First-principles data

MgFe3Se4 in P-4m2, spins alternating (110) planes / r²SCAN / total magnetic moment per atom: 0.0 μB per atom
Ru in Im-3m, at 4 GPa / GGA-PBEsol / mass per unit volume: 12.37 g/cc / mean NN distance: 2.603 Å / minimum distance from Ru to any other atom: 2.603 Å [experiment: Ru (hexagonal, P63/mmc) at ambient pressure: density 12.41 g/cm³ (293 K)]
HfWN2 in P-3m1, -0.5% biaxial strain in the (10-10) plane / GGA-PBEsol / mean density of states in a window of roughly ±0.2 eV centred on E_F: 0.211 states/eV per atom / ⟨v_F⟩: 4.340 10⁵ m/s / E_strain: 1.160 meV/atom / average of the two in-plane principal stresses (tension taken as positive): -3.372 GPa
cubic La2O3 in Ia-3 / r²SCAN / static dielectric constant: 17 [experiment: La2O3 (Ia-3): static permittivity 17 (film, electrical measurement)]
Ge in Ia-3 / DFT-LDA / average volume per atom: 20 Å³ per atom [experiment: Ge (Fd-3m): volume 22.64 Å³/atom (298 K, diffraction)]
GeSi2N4 in P21/m, +1% biaxial strain in the (100) plane / GFN1-xTB (tight binding) / E_strain: 2.247 meV/atom / average of the two in-plane principal stresses (tension taken as positive): 3.072 GPa
ordered Cd0.25Zn0.75O in R3m / GGA-PBEsol / shear modulus (VRH average): 27.51 GPa / VRH Young's modulus: 77.09 GPa / elastic stiffness coefficient c11: 175.8 GPa / elastic stiffness coefficient c12: 103.1 GPa / elastic stiffness coefficient c13: 97.44 GPa / elastic stiffness coefficient c33: 227.8 GPa
Al5Sb4Bi in R3m / PET-OMat-S (machine-learned potential) / K_0: 46 GPa